CoNiSi2 (space group Pmm2), neutral Ni-on-Co antisite, 32-atom cell by PBEsol -> mean outward relaxation of the nearest neighbours around the defect 0.012 Å, max. displacement of host atoms 0.051 Å
Co4 Mo1 Si4 V3 (space group P-43m) by AM05 (remark: doubtful: it includes the strain energy of another functional's geometry) -> energy of mixing ΔE<sub>mix</sub> (reference states: VCoSi and MoCoSi, both in space group F-43m) -11.04 meV/atom
ZnAlInSe4 (space group I-4), Cl substituting for Se, 1 in 20 by r2SCAN -> a 5.575 Å, lattice parameter c 11.70 Å, mean distance between the dopant and its 3 nearest neighbours 2.629 Å, lattice volume change on a per-atom basis 0.981 %
ordered PtGe<sub>0.5</sub>Si<sub>0.5</sub> (space group P2<sub>1</sub>/m), (010)-oriented surface, 5.5 Å film by PET-OMat-S (machine-learned potential) -> surface energy 1.16 J m-2
rutile VO2 (space group P42/mnm), (100) surface, 4.5 Å film by r2SCAN -> DOS within ~0.2 eV of E<sub>F</sub> 0.334 states/eV per atom, near-E<sub>F</sub> spin polarization 100 %, maximum atom-resolved spin moment 0.820 μ_B
As3 Ga1 In2 (space group P3m1), (11-20)-oriented surface, 8.4 Å film by r2SCAN -> conduction band minimum below the vacuum level 3.86 eV
ordered WTe<sub>0.5</sub>S<sub>0.5</sub>Se (space group Pm) by GW (G0W0 from PBE) -> calculated band gap 1.15 eV
La2 O6 Sc1 Y1 (space group Cm) by PBEsol (remark: doubtful: it includes the strain energy of another functional's geometry) -> energy of mixing ΔE<sub>mix</sub> (reference states: LaYO<sub>3</sub> and LaScO<sub>3</sub>, both in space group C2/m) 35.76 meV/atom
MoSSe (space group P-6m2), neutral Se-on-Mo antisite (next to 6 Se), 24-atom cell by vdW-DF2 -> calculated energy separation between the highest filled and lowest empty states 0.000 eV
2H-indium monoarsenide by PBEsol -> average volume per atom 28.2 A^3/atom; vs measured: InAs (F-43m): volume 27.79 Å³/atom (diffraction)
Na2 S2 Zn1 (space group Ibam), neutral vacancy on the zinc sublattice, 30-atom cell, from the pure elements by PBEsol+D3 (remark: doubtful: it includes the strain energy of another functional's geometry) -> E<sub>f</sub> 3.82 eV
LiSrIn3P4 (space group P-43m) by HSE06@PBE -> calculated band gap 1.06 eV